At the PET-OMat-S (machine-learned potential) level, SnPbAg2S4 (space group C2/m, monoclinic) (remark: without LO-TO splitting) shows a highest Γ-point phonon frequency of 243 cm^-1.

According to SevenNet-0 (machine-learned potential), La4PO4Cl (space group C2/m, monoclinic) (remark: without LO-TO splitting) has a highest Γ-point phonon frequency of 427 cm^-1.

According to PBE, sodium metaniobate (space group R3m, rhombohedral) (remark: without LO-TO splitting) has a highest Γ-point phonon frequency of 617 cm^-1.

At the SevenNet-l3i5 (machine-learned potential) level, Ba2SrTi3O9 (space group Amm2) (remark: without LO-TO splitting) shows a highest Γ-point phonon frequency of 748 cm^-1.

At the PBEsol level, aluminium nitride (space group Fm-3m, cubic) (remark: without LO-TO splitting) shows a highest Γ-point phonon frequency of 466 cm^-1. When AlN (F-43m) is measured, the highest zone-centre phonon is 646 cm⁻¹ (film, infrared spectroscopic ellipsometry).

According to PET-OMat-S+D3(BJ) (machine-learned potential), bismuth oxyselenide (space group I4/mmm, tetragonal) (remark: without LO-TO splitting) has a highest Γ-point phonon frequency of 436 cm^-1.

At the PBE+D3 level, β-indium(II) selenide (-4.5% biaxial strain in the (0001) plane, other dimensions held) (remark: without LO-TO splitting) shows a highest Γ-point phonon frequency of 243 cm^-1. Measurements on unstrained InSe (P63/mmc) find a highest zone-centre phonon of 227 cm⁻¹ (micro-Raman at room temperature).

According to EAM (force field), CuCo (space group P-6m2, hexagonal) (remark: without LO-TO splitting) has a highest Γ-point phonon frequency of 294 cm^-1.

At the PBEsol level, Mo3WZrHf (space group R3m, rhombohedral) (remark: without LO-TO splitting) shows a highest Γ-point phonon frequency of 329 cm^-1.

At the rev-vdW-DF2 level, H2NiO2 (space group P-3m1, trigonal) (at 1 GPa) (remark: without LO-TO splitting) shows a highest Γ-point phonon frequency of 3593 cm^-1. When H2NiO2 (P-3m1) at ambient pressure is measured, the highest zone-centre phonon is 3639 cm⁻¹ (powder, 295 K, infrared absorption).

At the LDA level, cadmium monoxide (space group F-43m, cubic) (+1% biaxial strain in the (110) plane) (remark: without LO-TO splitting) shows a highest Γ-point phonon frequency of 354 cm^-1. Experiment gives unstrained CdO (rocksalt, Fm-3m) a highest zone-centre phonon of 262 cm⁻¹ (infrared measurements).

According to PET-OMat-S+D3(BJ) (machine-learned potential), Pb2NaCsBr6 (space group P4/mmm, tetragonal) (remark: without LO-TO splitting) has a highest Γ-point phonon frequency of 152 cm^-1.

According to PBEsol, rock-salt AgCl (space group Fm-3m) (+1.6% biaxial strain in the (111) plane) (remark: without LO-TO splitting) has a highest Γ-point phonon frequency of 119 cm^-1. In experiments on unstrained AgCl (Fm-3m), the highest zone-centre phonon is 119 cm⁻¹ (25 K, far-infrared reflection).

At the PET-MAD-S 1.6 (machine-learned potential) level, Sc2In3AlN6 (space group Amm2) (remark: without LO-TO splitting) shows a highest Γ-point phonon frequency of 630 cm^-1.

According to PBEsol, ordered Al0.5In0.5N (space group Cm, monoclinic) (remark: without LO-TO splitting) has a highest Γ-point phonon frequency of 696 cm^-1.

According to revPBE, NbTaNa2O6 (space group Amm2, orthorhombic) (remark: without LO-TO splitting) has a highest Γ-point phonon frequency of 871 cm^-1.

At the PBEsol level, NiFe (space group Pm-3m) (remark: without LO-TO splitting) shows a highest Γ-point phonon frequency of 220 cm^-1.

At the PBEsol level, Cu3PS2Se2 (space group C2, monoclinic) (remark: without LO-TO splitting) shows a highest Γ-point phonon frequency of 429 cm^-1.

At the MACE-MPA-0 (machine-learned potential) level, Ag3InO2 (space group Pmma, orthorhombic) (remark: without LO-TO splitting) shows a highest Γ-point phonon frequency of 456 cm^-1.

At the PBEsol level, trimagnesium diarsenide (space group Pn-3m, cubic) (remark: without LO-TO splitting) shows a highest Γ-point phonon frequency of 356 cm^-1.

According to MACE-MPA-0 (machine-learned potential), ordered Zr0.25Hf0.75O2 (space group P2/m, monoclinic) (remark: without LO-TO splitting) has a highest Γ-point phonon frequency of 745 cm^-1.

At the PBEsol level, ordered Hg0.5Zn0.5S (space group P3m1, trigonal) (remark: without LO-TO splitting) shows a highest Γ-point phonon frequency of 326 cm^-1.

At the MACE-MPA-0 (machine-learned potential) level, AlGa2ScO6 (space group P-6m2, hexagonal) (remark: without LO-TO splitting) shows a highest Γ-point phonon frequency of 778 cm^-1.

According to r²SCAN+rVV10, ZrSe2 (space group P-3m1) (remark: without LO-TO splitting) has a highest Γ-point phonon frequency of 252 cm^-1.